First-principles data

[a Pourbaix diagram (r2SCAN, with tabulated energies of ions and oxides)] Pt3Hg2Se2 (space group R-3m): fraction of non-O, non-H atoms dissolved or released as gas at pH 1 and 0.8 V = 29 %, Pilling–Bedworth ratio for the O-containing solids formed at pH 1 and 0.8 V = 0.0, Pourbaix decomposition energy at pH 1 and 0.8 V = 0.03 eV per atom
[a Pourbaix diagram (r2SCAN, with tabulated energies of ions and oxides)] PtHg3 (space group P4/nmm): fraction of non-O, non-H atoms dissolved or released as gas at pH 1 and 0.8 V = 0.00 %, Pilling–Bedworth ratio for the O-containing solids formed at pH 1 and 0.8 V = 0.0, Pourbaix decomposition energy at pH 1 and 0.8 V = 0.06 eV per atom
[a Pourbaix diagram (r2SCAN, with tabulated energies of ions and oxides)] PtHg (space group P6/mmm): fraction of non-O, non-H atoms dissolved or released as gas at pH 1 and 0.8 V = 0.00 %, Pilling–Bedworth ratio for the O-containing solids formed at pH 1 and 0.8 V = 0.0, Pourbaix decomposition energy at pH 1 and 0.8 V = 0.00 eV per atom